DFT results

When SnMoS4 (space group P-6m2) (-1% biaxial strain in the (0001) plane) is calculated with DFT (LDA) (remark: without LO-TO splitting), the highest zone-center phonon frequency is 440 cm-1.
We ran SevenNet-0+D3(BJ) (machine-learned potential) on ZnSnO2 (zinc tin oxide) (space group #74) (remark: without LO-TO splitting) and found that its highest zone-center phonon frequency is 501 cm-1.
When Ba2HfTiO6 (barium hafnium titanium oxide) (space group #123) (at 1.5 GPa) is calculated with DFT-PBEsol (remark: without LO-TO splitting), the highest zone-center phonon frequency is 722 cm-1.
We ran PBE+D3(BJ)+SOC on CsNaSe (cesium sodium selenide) (space group #216) (remark: without LO-TO splitting) and found that its highest zone-center phonon frequency is 126 cm-1.
When hexagonal VB2 ((0001) plane strained biaxially by -1%) is calculated with DFT-PBE (remark: without LO-TO splitting), the highest zone-center phonon frequency is 957 cm-1.
We ran PET-OMat-S (machine-learned potential) on Co6Ag intermetallic (space group #164) (remark: without LO-TO splitting) and found that its highest zone-center phonon frequency is 288 cm-1.
When Tl (space group P63/mmc) (-1% biaxial strain in the (0001) plane) is calculated with PET-OMAD-S (machine-learned potential) (remark: without LO-TO splitting), the highest zone-center phonon frequency is 79 cm-1.
We ran SevenNet-0 (machine-learned potential) on HgBe3S4 (mercury beryllium sulfide) (space group #156) (remark: without LO-TO splitting) and found that its highest zone-center phonon frequency is 636 cm-1.
We ran DFT-PBEsol on TiC (space group P63mc) (on the lattice of SnC) (remark: without LO-TO splitting) and found that its highest zone-center phonon frequency is 495 cm-1.
When WS2 (P63/mmc) is measured, the highest zone-centre phonon is 438.3 cm⁻¹ (powder, 300 K, infrared reflectance). When 2H-WS2 is calculated with r2SCAN+rVV10 (remark: without LO-TO splitting), the highest zone-center phonon frequency is 442 cm-1.
We ran GFN1-xTB (tight binding) on Sn2Si3CGe4 (space group #160) (remark: without LO-TO splitting) and found that its highest zone-center phonon frequency is 557 cm-1.
We ran r2SCAN+D3(BJ)-ATM on MgLa6Al intermetallic (space group #123) (remark: without LO-TO splitting) and found that its highest zone-center phonon frequency is 188 cm-1.